Simulation summary

PET-MAD-S 1.6 (machine-learned potential) predicts that C5 Nb1 Si4 (P3m1) has a ΔH_f of -0.19 eV atom⁻¹. Measurements on PbSe (rocksalt, Fm-3m) find a smallest direct gap of 0.29 eV (300 K, direct). DFT (LDA) predicts that PbSe (Cmcm) has a calculated lowest direct bandgap of 0.640 eV. DFT-PBEsol gives K2PdF4 (I4/mmm) a D(E) averaged from about 0.2 eV below to about 0.2 eV above E_F of 0.235 states/eV per atom. PET-MAD-S 1.6+D3(BJ) (machine-learned potential) predicts that F1 Hf1 N1 (F-43m) (uniaxially strained by -3.6% along [111]) has a strain energy per atom of 7.448 meV per atom and a σ_uniaxial (tensile > 0) of -6.325 GPa. DFT-PBEsol predicts that C12 Li1 Zn1 (P6/mmm) has a D(E) averaged from about 0.4 eV below to about 0.4 eV above E_F of 0.133 states/eV per atom, a G_H of 71.57 GPa, a Young's modulus (Voigt–Reuss–Hill average) of 172.1 GPa, an elastic stiffness coefficient c11 of 683.4 GPa, an elastic stiffness coefficient c12 of 118.9 GPa and an elastic stiffness coefficient c13 of -0.74 GPa. DFT-PBE predicts that Hf1 Si4 Ti1 (Amm2) (uniaxially strained by +1.5% along [100]) has a maximum distance from Si to its first-shell neighbors of 2.793 Å and a mean lateral strain ε_lat of -0.420 %. HSE03 predicts that N8 Si3 Zr3 (P-6) has a calculated band gap of 3.00 eV. rSCAN predicts that Cu1 Hf1 N2 (P3m1) (uniaxially strained by -4.5% along [0001]) has a calculated band gap of 0.00 eV. PBE0@PBE gives S5 Se3 W4 (P3m1) ((0001)-plane biaxial strain: -1.5%, cell clamped out of plane) a calculated band gap of 1.83 eV. r2SCAN+rVV10 gives Cr1 Mo1 O5 S1 (Pm) (-1.5% isotropic strain within the (001) plane) a calculated lowest direct bandgap of 1.418 eV. DFT-PBEsol gives Al1 N5 Sc2 Y2 (Cm) (uniaxially strained by -1.2% along [100]) an average volume per atom of 12.0 Å³/atom. rev-vdW-DF2 gives Al1 Fe1 La2 O6 (Pmmm) (remark: doubtful) a max. atomic spin moment m_s of 1.831 Bohr magnetons. DFT (r2SCAN) gives a two-dimensional (2D) nanosheet of Cd1 Mo1 O6 Te1 (+3% in-plane uniaxial strain perpendicular to the shortest lattice vector) an ionization potential of 8.35 eV. rigid-ion Morse (force field) gives perovskite BaSnO3 ((110)-plane biaxial strain: +2.4%, cell clamped out of plane) a strain energy per atom of 17.45 meV per atom and a mean in-plane normal stress in the tension-positive convention of 7.822 GPa. Experimentally, Al1 N1 (F-43m) has a smallest direct gap of 5.93 eV (film, spectroscopic ellipsometry). hybrid DFT (HSE06) predicts that Al1 N1 (F-43m) has a calculated lowest direct bandgap of 5.497 eV. DFT-PBE predicts that Hg1 La4 Se8 Zn1 (I-4) (-2% isotropic strain within the (001) plane) has a strain along the (001) plane normal of 2.131 %.